Calculated properties

Cu2MnSnTe4 (I-42m); optB86b-vdW; theoretical band gap 0.00 eV
YInGa2O6 (P-3m1), lattice fixed to that of ScInGa2O6; GGA-PBEsol; theoretical band gap 2.26 eV
YVS6, sheet, +1.2% biaxial strain in its plane; GGA-PBEsol; theoretical band gap 0.00 eV
CrN (P-6m2), sheared by +3.38% between the [1-100] and [11-20] axes; DFT-LDA; theoretical band gap 0.00 eV
cubic SrHfO3 (Pm-3m), -1.6% uniaxial strain along [110]; GGA-PBE; theoretical band gap 3.64 eV; vs observed: unstrained SrHfO3 (cubic perovskite, Pm-3m): band gap = 6.1 eV
CdZnSSe (P3m1), at 2 GPa; HSE06@PBE; theoretical band gap 1.60 eV; vs observed: Cd0.5Zn0.5S0.5Se0.5 (wurtzite, P63mc): band gap = 2.43 eV (film, 300 K, optical transmission)
LaYAl2O6 (P-3m1); HSE06@PBE; theoretical band gap 5.04 eV
Mg7SeTe6 (R-3m); DFT-LDA; theoretical band gap 0.20 eV
KHSO4 (P21/c); GGA-PBEsol; theoretical band gap 5.66 eV
Li2RhGaO4 (P-3m1); optB86b-vdW; theoretical band gap 0.66 eV
Ge3TiO8 (P2/m), on the lattice of Ge3SiO8; r2SCAN+rVV10; theoretical band gap 2.05 eV
cubic SrTiO3 (Pm-3m), -1% uniaxial strain parallel to [001]; GW (G₀W₀@PBEsol); theoretical band gap 3.27 eV; vs observed: unstrained SrTiO3 (Pm-3m): band gap = 3.2 eV (298 K)